monoclinic MnGeSe₄ (space group P2/m) / rVV10 / volume: 23 Å³ per atom
YNiGa2 (space group Cmcm) / HSE06 / volume: 17 Å³ per atom [experiment: volume 17.18 Å³/atom (diffraction)]